We ran DFT-PBEsol on wurtzite zinc sulphide (P6₃mc) and found that its total (electronic + ionic) dielectric constant is 8.9. When ZnS (F-43m) is measured, the static permittivity is 8.9 (300 K, oscillator fit to infrared reflectivity). When β-Li3N (P63/mmc) (+1.5% biaxial strain in the (10-10) plane) is calculated with DFT (LDA), the total (electronic + ionic) dielectric constant is 12.8. As measured, unstrained Li3N (P6/mmm) has a static permittivity of 10.5 (in the basal plane, infrared reflectivity). When Sc2GaAl3N6 (P3m1) is calculated with DFT (LDA), the total (electronic + ionic) dielectric constant is 31.0. When rock-salt MgS (Fm-3m) (+1.8% shear strain between [001] and [110]) is calculated with DFT-r2SCAN, the total (electronic + ionic) dielectric constant is 14.5. In the lab, unstrained MgS (rock salt, Fm-3m) shows a static permittivity of 11. When LaLuO3 (P3m1) (+2% uniaxial strain along [0001]) is calculated with DFT-PBEsol, the total (electronic + ionic) dielectric constant is 21.9. As measured, unstrained LaLuO3 (perovskite, Pnma) has a static permittivity of 22 (single crystal). When SiGe₂N₄ (I-42d) (-1.5% biaxial strain in the (001) plane) is calculated with DFT-PBEsol, the total (electronic + ionic) dielectric constant is 11.1. When Mg₃Y₂As₄ (P-43m) (+1.5% biaxial strain in the (001) plane, other dimensions held) is calculated with DFT-PBE, the total (electronic + ionic) dielectric constant is 12.4. When Mg2CdZnS4 (Pm) is calculated with DFT-PBE, the total (electronic + ionic) dielectric constant is 8.1. When Mg₂SnSiO₆ (R3) (+3% biaxial strain in the (0001) plane) is calculated with DFT-PBE, the total (electronic + ionic) dielectric constant is 12.9. We ran DFT-PBEsol on fluorite cadmium fluoride (-3% uniaxial strain along [110]) and found that its total (electronic + ionic) dielectric constant is 8.1. Experimentally, unstrained CdF2 (fluorite, Fm-3m) has a static permittivity of 8.33 (298 K). We ran DFT-PBE on H₄AsF (P6₃mc) and found that its total (electronic + ionic) dielectric constant is 2.3. We ran DFT-r2SCAN on GeSiO4 (Cmmm) (+2.4% uniaxial strain along [100]) and found that its total (electronic + ionic) dielectric constant is 12.8. When Au2BrF (I41md) is calculated with r²SCAN+D3(BJ)-ATM (remark: doubtful), the total (electronic + ionic) dielectric constant is 6.7. We ran DFT-PBEsol on ordered Mg₀.₅Zn₀.₅Se (P3m1) (+2.25% uniaxial strain along [0001], other dimensions held) and found that its total (electronic + ionic) dielectric constant is 9.1. When InAlP2 (P3m1) (+0.5% biaxial strain in the (0001) plane) is calculated with DFT-PBE (remark: doubtful), the total (electronic + ionic) dielectric constant is 12.0. When wurtzite aluminum antimonide (+1% biaxial strain in the (10-10) plane) is calculated with DFT-PBE (remark: doubtful), the total (electronic + ionic) dielectric constant is 13.3. As measured, unstrained AlSb (zincblende, F-43m) has a static permittivity of 11.21 (300 K). We ran PBE+D3(BJ) on ordered Hf₀.₅Zr₀.₅S₂ (P-3m1) and found that its total (electronic + ionic) dielectric constant is 33.6. When ordered In₀.₅Al₀.₅N (P3m1) (+2.25% uniaxial strain along [1-100], other dimensions held) is calculated with DFT-PBEsol (remark: doubtful), the total (electronic + ionic) dielectric constant is 11.4. When HfSiC₂ (R3m) is calculated with DFT-PBEsol (remark: doubtful), the total (electronic + ionic) dielectric constant is 17.2. When gallium nitride (+1.5% biaxial strain in the (0001) plane) is calculated with DFT-PBEsol, the total (electronic + ionic) dielectric constant is 10.8. Experimentally, unstrained GaN (hexagonal, P63mc) has a static permittivity of 9 (298 K). We ran DFT-PBEsol on ordered Ge₀.₅Sn₀.₅O₂ (P-42₁m) (remark: doubtful) and found that its total (electronic + ionic) dielectric constant is 14.5. We ran DFT-PBEsol on anatase-type tin dioxide (I4₁/amd) (+2.4% biaxial strain in the (001) plane, other dimensions held) and found that its total (electronic + ionic) dielectric constant is 10.6. In experiments on unstrained SnO2 (P42/mnm), the static permittivity is 9 (ceramic). We ran DFT-PBEsol on KTl2AsO4 (I-42m) (remark: doubtful) and found that its total (electronic + ionic) dielectric constant is 19.9. We ran DFT-PBEsol on ordered Ga₀.₅Al₀.₅As (P-4m2) (-4.5% biaxial strain in the (001) plane) (remark: doubtful) and found that its total (electronic + ionic) dielectric constant is 13.3.